Simulation summary

Calculations on LuFrSe2 in R-3m, No. 166 with LDA+SOC (remark: doubtful: it includes the strain energy of another functional's geometry) yield an energy of formation of -1.63 eV per atom.
Calculations on Hg3La2Sr in P4/mmm, No. 123 (+4.5% shear strain between [100] and [001]) with HSE06 hybrid DFT (remark: without LO-TO splitting) yield a top optical phonon of 106 cm⁻¹.
Calculations on Sn3Ni2Cu4Sb3 in R32, No. 155 with optB86b-vdW yield a volume of 18.4 Å³ per atom.
Calculations on LaCa in P4/nmm, No. 129 with revTPSS (remark: doubtful) yield a mean Fermi velocity of 1.836 10⁵ m/s.
With GGA-PBEsol, we obtain for GaPSSe3 in P1, No. 1 a bulk modulus of 22 GPa.
Calculations on WMoGeSi3 in P4/mmm with PET-OMAD-S (machine-learned potential) yield a volume of 13.7 Å³ per atom.
Calculations on TiSc2Mg in P4/mmm, No. 123 with MACE-MPA-0 (machine-learned potential) (remark: doubtful: it relaxed to a cell whose proportions differ from the given one's by over 8%) yield a lowest optical phonon at the zone centre (negative if imaginary) of 129.6 cm⁻¹.
With GGA-PBEsol, we obtain for BaInGe in Pnma an energy of formation of -0.54 eV per atom.
With HSE03, we obtain for GaAgMgTe3 in Cm, No. 8 (remark: without LO-TO splitting) a top optical phonon of 261 cm⁻¹.
With PET-OMAD-S+D3(BJ) (machine-learned potential), we obtain for HfLu2MgO6 in R-3, No. 148 a shear modulus (Hill average) of 89.33 GPa, a Young's modulus (Hill average) of 224.1 GPa, an elastic constant C11 of 309.9 GPa, an elastic constant C12 of 137.9 GPa, an elastic constant C13 of 54.03 GPa and an elastic constant C33 of 274.8 GPa.
Calculations on TiNb2V2N5 in P3m1 with r2SCAN+SOC yield an energy of formation of -1.34 eV per atom.
With MACE-MPA-0 (machine-learned potential), we obtain for HfRuCoGa in F-43m an energy of formation of -0.53 eV per atom.
With GGA-PBEsol, we obtain for Mg3HgZn2Te6 in P3m1 an elastic constant C13 of 27.15 GPa, an elastic constant C33 of 73.94 GPa, an elastic constant C44 of 11.15 GPa, a Poisson's ratio (Hill average) of 0.345, a longitudinal speed of sound in a polycrystal of 3.402 km/s and a transverse speed of sound in a polycrystal of 1.656 km/s.
With r2SCAN meta-GGA, we obtain for LiHfPtAl in F-43m a volume of 15.5 Å³ per atom.
With PBEsol+U, we obtain for ZnMg5S2Te4 in Cm, No. 8 (remark: doubtful: it includes the strain energy of another functional's geometry) an energy of mixing from Zn3STe2 and Mg3STe2 in the Imm2 structure of 19.47 meV/atom.
With MS1, we obtain for molybdenum phosphide in Pnma, No. 62 an energy of formation of -0.49 eV per atom.
Calculations on Zn2Hg2BeSe5 in I-4m2, No. 119 with mBEEF yield a hole mass (harmonic mean over directions) of 0.216 m_e.
Calculations on BeSrSbH in P3m1, No. 156 with DFT-LDA (remark: without LO-TO splitting) yield a top optical phonon of 1487 cm⁻¹.
With GGA-PBEsol, we obtain for SnNi5Sb in P4/mmm, No. 123 (on the lattice of Pt5SnSb) a density of states within about 0.2 eV of the Fermi level of 0.759 states/eV per atom.
Calculations on Ru2YGeSi in I4mm, No. 107 (+1% biaxial strain in the (001) plane) with r2SCAN meta-GGA yield a lattice constant a of 4.240 Å, a lattice constant c of 9.604 Å, a density of 7.536 g/cm³, a mean distance to the nearest neighbour of 2.537 Å, a shortest distance from Si to its first shell of neighbours of 2.359 Å and a longest distance from Si to its first shell of neighbours of 2.557 Å.
In the lab, Pt2Nb (Immm) shows a volume of 15.60 Å³/atom (diffraction). Calculations on Pt2Nb in I4/mmm, No. 139 with BLYP yield a volume of 17.4 Å³ per atom.
With GGA-PBEsol, we obtain for La2PdTe in R-3m a density of states within about 0.2 eV of the Fermi level of 0.643 states/eV per atom, a mean Fermi velocity of 2.750 10⁵ m/s, a shear modulus (Hill average) of 21.99 GPa, a Young's modulus (Hill average) of 58.82 GPa, an elastic constant C11 of 85.93 GPa and an elastic constant C12 of 40.23 GPa.
With r2SCAN meta-GGA, we obtain for LaRu2Zn2C in P4/mmm a calculated band gap of 0.00 eV.
With r2SCAN meta-GGA, we obtain for Al4RuSc5 in P4/mmm, No. 123 a resistivity from phonons at 300 K (in the basal plane) of 21.06 μΩ cm, a resistivity from phonons at 300 K (along c) of 26.45 μΩ cm, an electron-phonon coupling constant λ of 0.189 and an electrons' mean free path at 300 K of 10.94 nm.
Calculations on Al2LaYSi2 in P-3m1, No. 164 with WC yield an energy of formation of -0.66 eV per atom.
With r2SCAN+D3(BJ), we obtain for SiGeS3Se in P1, No. 1 a lattice constant a of 5.708 Å, a lattice constant b of 5.771 Å, a density of 2.925 g/cm³, a mean distance to the nearest neighbour of 2.178 Å, a mean distance from Si to its 4 nearest neighbours of 2.176 Å and a mean distance from Ge to its 4 nearest neighbours of 2.255 Å.
Calculations on CrAg3S4 in P-43m (on the lattice of CrAg3Se4) with BLYP yield a net moment of 0.15 μB per atom.
Calculations on trigonal selenium in P3_121, No. 152 (-2% biaxial strain in the (10-10) plane) with r2SCAN+D4 yield an energy relative to the unstrained cell of 3.114 meV/atom and a mean in-plane stress, positive in tension of -0.877 GPa.
With r2SCAN-L, we obtain for ZnNiPdCa2 in Imm2, No. 44 (at 5 GPa) a volume of 18.9 Å³ per atom.
Calculations on GaAl2As3 in R3, No. 146 with HSE06 hybrid DFT yield a density of 4.202 g/cm³, a mean distance to the nearest neighbour of 2.458 Å, a lattice constant a of 6.944 Å, a lattice constant c of 19.78 Å and a mean distance from As to its 4 nearest neighbours of 2.461 Å.
Calculations on Zn3PbS4 in P-43m, No. 215 with HSE06 hybrid DFT yield a calculated band gap of 1.53 eV.
Calculations on Cd6ZnS7 in R3m with GGA-PBEsol yield a lattice constant a of 4.066 Å, a lattice constant c of 70.10 Å, a density of 4.787 g/cm³ and a mean distance to the nearest neighbour of 2.477 Å.